Calculated properties

[GGA-PBE] sphalerite-type cadmium selenide, same cell size and shape as CdS (remark: without LO-TO splitting): highest phonon wavenumber at q = 0 (without LO–TO splitting) = 197 cm^-1; vs lab value: unstrained CdSe (zincblende, F-43m): zone-centre TO phonon 169 cm⁻¹ (300 K)
[GFN1-xTB (tight binding)] SiGe (space group Pmma, No. 51), ε_biax = -1.2% in the (100) plane (remark: without LO-TO splitting): highest phonon wavenumber at q = 0 (without LO–TO splitting) = 440 cm^-1; vs lab value: Si0.5Ge0.5 (diamond-type random alloy, Fd-3m): highest zone-centre phonon 490 cm⁻¹ (film, 300 K, Raman scattering)
[GGA-PBE] Ruddlesden-Popper strontium orthotitanate (space group I4/mmm, No. 139), ε_biax = -2% in the (110) plane (remark: without LO-TO splitting): highest phonon wavenumber at q = 0 (without LO–TO splitting) = 573 cm^-1; vs lab value: unstrained Sr2TiO4 (I4/mmm): highest zone-centre phonon 578 cm⁻¹ (powder, Raman)
[PET-OMat-S+D3(BJ) (machine-learned potential)] In₃GaSe₄ (space group P3m1, No. 156) (remark: without LO-TO splitting): highest phonon wavenumber at q = 0 (without LO–TO splitting) = 253 cm^-1
[SevenNet-l3i5 (machine-learned potential)] BaPbF4 (space group R-3m) (remark: without LO-TO splitting): highest phonon wavenumber at q = 0 (without LO–TO splitting) = 287 cm^-1
[GGA-PBEsol] SrHfCu10 (space group P6/mmm) (remark: without LO-TO splitting): highest phonon wavenumber at q = 0 (without LO–TO splitting) = 314 cm^-1
[SevenNet-l3i5 (machine-learned potential)] SnPbSSe (space group P3m1, No. 156) (remark: without LO-TO splitting): highest phonon wavenumber at q = 0 (without LO–TO splitting) = 201 cm^-1
[MACE-MPA-0 (machine-learned potential)] Ti₂GeO₆ (space group C222, No. 21) (remark: without LO-TO splitting): highest phonon wavenumber at q = 0 (without LO–TO splitting) = 925 cm^-1
[GGA-PBE] zinc blende cadmium telluride (remark: without LO-TO splitting): highest phonon wavenumber at q = 0 (without LO–TO splitting) = 132 cm^-1; vs lab value: highest zone-centre phonon 141 cm⁻¹ (Raman scattering)
[r²SCAN] L10 MnGa (space group P4/mmm) (remark: without LO-TO splitting): highest phonon wavenumber at q = 0 (without LO–TO splitting) = 247 cm^-1
[GGA-PBE] carbon (C), two-dimensional (2D) nanosheet, εyy = +2%, other strain components zero, y in-plane and ⊥ shortest lattice vector (remark: doubtful: the k-mesh, or the interpolation on it, may be too coarse; without LO-TO splitting): highest phonon wavenumber at q = 0 (without LO–TO splitting) = 1529 cm^-1
[PET-MAD-S 1.6 (machine-learned potential)] Pb₃SnSe₂Te₂ (space group Pmmm, No. 47) (remark: without LO-TO splitting): highest phonon wavenumber at q = 0 (without LO–TO splitting) = 115 cm^-1
[r²SCAN+D3(BJ)-ATM] beta-InSe (space group P63/mmc) (remark: without LO-TO splitting): highest phonon wavenumber at q = 0 (without LO–TO splitting) = 228 cm^-1; vs lab value: highest zone-centre phonon 227 cm⁻¹ (micro-Raman at room temperature)
[r²SCAN] cubic strontium titanate (space group Pm3̄m, No. 221) (remark: without LO-TO splitting): highest phonon wavenumber at q = 0 (without LO–TO splitting) = 545 cm^-1; vs lab value: highest zone-centre phonon 546 cm⁻¹ (cubic perovskite, earlier experimental reports)
[MACE-MPA-0 (machine-learned potential)] In3GaAs4 (space group R3m), +1.6% biaxial strain in the (0001) plane (remark: without LO-TO splitting): highest phonon wavenumber at q = 0 (without LO–TO splitting) = 228 cm^-1
[PET-MAD-S 1.6 (machine-learned potential)] PbCd5Se5Te (space group Cm) (remark: without LO-TO splitting): highest phonon wavenumber at q = 0 (without LO–TO splitting) = 193 cm^-1